{"formula": "YScIrZn", "case": "(110) film, about 10 Å thick", "xc": "PBEsol", "a [angstrom]": 4.729, "unit-cell parameter b [angstrom]": 6.688, "mean distance to the closest neighbouring atom [angstrom]": 2.703, "separation of the outermost nuclei along the surface normal [angstrom]": 7.715}
{"formula": "Zr5NbC6", "sg": "C2/m", "case": "Si substituting for C (site 2 of 2), 1 in 18", "xc": "r2SCAN", "a [angstrom]": 5.774, "unit-cell parameter b [angstrom]": 9.984, "lattice constant c [angstrom]": 5.768, "mean distance between the dopant and its 6 nearest neighbours [angstrom]": 2.494, "relative change in volume per atom [%]": 2.651}
{"formula": "tetragonal RuMnNbTi", "sg": "P4mm", "xc": "r2SCAN", "a [angstrom]": 3.062, "lattice constant c [angstrom]": 6.129, "theoretical density [g/cc]": 8.577, "mean distance to the closest neighbouring atom [angstrom]": 2.630, "shortest interatomic distance d_min [angstrom]": 2.619}
{"formula": "Tl2PdHg2Cl8", "sg": "C2/m", "xc": "PBEsol", "a [angstrom]": 11.23, "unit-cell parameter b [angstrom]": 6.664, "lattice constant c [angstrom]": 9.675, "lab value": "a = 11.358 Å (on the paper's own axes)"}
{"formula": "trigonal Bi₄As₂S₃", "sg": "P-3m1", "case": "substitutional Se impurity at the S site (3-fold site), site fraction 1/12", "xc": "r²SCAN+D3(BJ)", "a [angstrom]": 4.108, "lattice constant c [angstrom]": 16.27, "mean distance between the dopant and its 3 nearest neighbours [angstrom]": 2.844, "relative change in volume per atom [%]": 0.567}
{"formula": "tetragonal ZnRu₅Nb₄", "sg": "P4/mmm", "xc": "r2SCAN", "a [angstrom]": 3.155, "lattice constant c [angstrom]": 15.39}
{"formula": "rhombohedral V₂MgO₄", "sg": "R3m", "xc": "PBEsol", "a [angstrom]": 5.845, "lattice constant c [angstrom]": 14.74}
{"formula": "hexagonal Co₃CaB₂", "sg": "P6/mmm", "case": "substitutional La impurity at the Ca site, site fraction 1/6", "xc": "r2SCAN", "a [angstrom]": 5.182, "lattice constant c [angstrom]": 2.753, "mean distance between the dopant and its 20 nearest neighbours [angstrom]": 2.951, "relative change in volume per atom [%]": 1.085}
{"formula": "AlB2-type ScB2", "sg": "P6/mmm", "case": "W substituting for Sc, 1 in 8", "xc": "r2SCAN", "a [angstrom]": 3.116, "lattice constant c [angstrom]": 3.472, "mean distance between the dopant and its 12 nearest neighbours [angstrom]": 2.463, "relative change in volume per atom [%]": -3.173}
{"formula": "CdF2", "sg": "P42/mnm", "xc": "r2SCAN", "a [angstrom]": 5.103, "lattice constant c [angstrom]": 3.516}
{"formula": "Al3BP3As", "sg": "Pmm2", "case": "Sn substituting for P (next to 2 Al and 2 B), 1 in 12", "xc": "HSE06", "a [angstrom]": 3.743, "unit-cell parameter b [angstrom]": 7.457, "lattice constant c [angstrom]": 5.440, "mean distance between the dopant and its 4 nearest neighbours [angstrom]": 2.489, "relative change in volume per atom [%]": 2.349}
{"formula": "Au3Cu2Ge", "sg": "P4/mmm", "case": "Pb substituting for Ge, 1 in 4", "xc": "r2SCAN", "a [angstrom]": 3.139, "lattice constant c [angstrom]": 9.861, "mean distance between the dopant and its 14 nearest neighbours [angstrom]": 3.112, "relative change in volume per atom [%]": 3.080}
{"formula": "triclinic ZnInBr₃", "sg": "P1", "case": "substitutional Hg impurity at the Zn site (site 1 of 2), site fraction 1/6", "xc": "PBEsol", "a [angstrom]": 6.486, "unit-cell parameter b [angstrom]": 6.648, "lattice constant c [angstrom]": 8.492, "mean distance between the dopant and its 4 nearest neighbours [angstrom]": 2.642, "relative change in volume per atom [%]": 1.549}
{"formula": "monoclinic Ni₂PdCo", "sg": "Cm", "xc": "r2SCAN", "a [angstrom]": 4.466, "unit-cell parameter b [angstrom]": 2.579, "lattice constant c [angstrom]": 8.368}
{"formula": "monoclinic Ti₂Hf₃C₅", "sg": "C2/m", "case": "substitutional Ag impurity at the Ti site, site fraction 1/6", "xc": "r2SCAN", "a [angstrom]": 5.596, "unit-cell parameter b [angstrom]": 16.02, "lattice constant c [angstrom]": 3.213, "mean distance between the dopant and its 6 nearest neighbours [angstrom]": 2.400, "relative change in volume per atom [%]": 1.512}
{"formula": "AlGa₂Zr₆", "case": "(10-10)-oriented film, approximately 13 Å thick, indexed in the unit cell of the ordered structure", "xc": "PBEsol", "a [angstrom]": 3.749, "unit-cell parameter b [angstrom]": 7.492, "mean distance to the closest neighbouring atom [angstrom]": 2.793, "separation of the outermost nuclei along the surface normal [angstrom]": 11.09}
{"formula": "orthorhombic Cr₂Se₂ClI", "sg": "Pmm2", "case": "substitutional Br impurity at the I site, site fraction 1/4", "xc": "r²SCAN+rVV10", "a [angstrom]": 3.626, "unit-cell parameter b [angstrom]": 5.024, "lattice constant c [angstrom]": 7.922, "mean distance between the dopant and its 2 nearest neighbours [angstrom]": 2.505, "relative change in volume per atom [%]": -1.163}
{"formula": "CoTe", "sg": "P4/nmm", "xc": "r²SCAN+rVV10", "a [angstrom]": 3.711, "lattice constant c [angstrom]": 6.043}
{"formula": "tetragonal SnZn₂AuSr", "sg": "I4mm", "case": "substitutional Ge impurity at the Sn site, 20% Ge doping", "xc": "r2SCAN", "a [angstrom]": 4.452, "lattice constant c [angstrom]": 11.21, "mean distance between the dopant and its 5 nearest neighbours [angstrom]": 2.563, "relative change in volume per atom [%]": -1.914}
{"formula": "tetragonal V₂ZnO₄", "sg": "I4₁/amd", "case": "substitutional Pd impurity at the Zn site, site fraction 1/4", "xc": "r2SCAN", "remark": "not the ground state", "a [angstrom]": 5.960, "lattice constant c [angstrom]": 8.418, "mean distance between the dopant and its 4 nearest neighbours [angstrom]": 2.138, "relative change in volume per atom [%]": 1.770}
{"formula": "hexagonal Ag₇Pd₂", "sg": "P-62m", "xc": "r2SCAN", "a [angstrom]": 7.860, "lattice constant c [angstrom]": 2.838}
{"formula": "rhombohedral In₂Zn₂S₅", "sg": "R3m", "case": "substitutional Cd impurity at the Zn site (site 1 of 2), site fraction 1/8", "xc": "r²SCAN+D3(BJ)", "a [angstrom]": 3.884, "lattice constant c [angstrom]": 45.49, "mean distance between the dopant and its 4 nearest neighbours [angstrom]": 2.503, "relative change in volume per atom [%]": 1.242}
{"formula": "monoclinic InNiCoSb", "sg": "P2₁", "xc": "r2SCAN", "a [angstrom]": 4.899, "unit-cell parameter b [angstrom]": 4.977, "lattice constant c [angstrom]": 5.181, "theoretical density [g/cc]": 9.353, "mean distance to the closest neighbouring atom [angstrom]": 2.529, "conventional-cell β [deg]": 95.41}
{"formula": "In2NAs", "sg": "P1", "xc": "r2SCAN", "a [angstrom]": 3.865, "unit-cell parameter b [angstrom]": 6.380, "lattice constant c [angstrom]": 10.49}
{"formula": "CuAl2-type In₂Ag", "case": "substitutional Al impurity at the Ag site, site fraction 1/8", "xc": "r2SCAN", "remark": "doubtful: the k-mesh, or the interpolation on it, may be too coarse", "a [angstrom]": 6.885, "lattice constant c [angstrom]": 5.688}
{"formula": "tetragonal YLaMg", "sg": "I4mm", "xc": "r2SCAN", "a [angstrom]": 3.849, "lattice constant c [angstrom]": 12.86, "theoretical density [g/cc]": 4.395, "mean distance to the closest neighbouring atom [angstrom]": 3.340, "shortest interatomic distance d_min [angstrom]": 3.281}
{"formula": "Ag2BiInS4", "sg": "Pmn21", "case": "Hg substituting for In, 1 in 4", "xc": "r2SCAN", "a [angstrom]": 8.489, "unit-cell parameter b [angstrom]": 7.209, "lattice constant c [angstrom]": 6.808, "mean distance between the dopant and its 4 nearest neighbours [angstrom]": 2.574, "relative change in volume per atom [%]": 1.122}
{"formula": "rock-salt strontium sulfide", "xc": "r2SCAN", "a [angstrom]": 6.043, "theoretical density [g/cc]": 3.602, "mean distance to the closest neighbouring atom [angstrom]": 3.022, "mean bond length at the S site for 6-fold coordination [angstrom]": 3.022, "lab value": "a = 6.02 Å, density = 3.7 g/cm³ (NaCl type)"}
{"formula": "CsPSSe2", "sg": "Immm", "case": "I substituting for Se, 1 in 16", "xc": "r2SCAN", "a [angstrom]": 7.478, "unit-cell parameter b [angstrom]": 9.389, "lattice constant c [angstrom]": 9.797, "average nearest-neighbor distance at the doped site [angstrom]": 2.984, "relative change in volume per atom [%]": 0.957}
{"formula": "tetragonal Ni₃RuTi₄", "sg": "P4/mmm", "xc": "r2SCAN", "a [angstrom]": 4.269, "lattice constant c [angstrom]": 5.987}
{"formula": "trigonal ScCsGeBr₆", "sg": "P312", "xc": "r2SCAN", "a [angstrom]": 7.074, "lattice constant c [angstrom]": 8.176, "theoretical density [g/cc]": 3.420, "mean distance to the closest neighbouring atom [angstrom]": 2.786, "shortest interatomic distance d_min [angstrom]": 2.663}
{"formula": "tetragonal Ag₂MgSiSe₄", "sg": "I-42m", "case": "substitutional Ge impurity at the Si site, site fraction 1/4", "xc": "r2SCAN", "a [angstrom]": 5.778, "lattice constant c [angstrom]": 12.13, "mean distance between the dopant and its 4 nearest neighbours [angstrom]": 2.380, "relative change in volume per atom [%]": 0.701}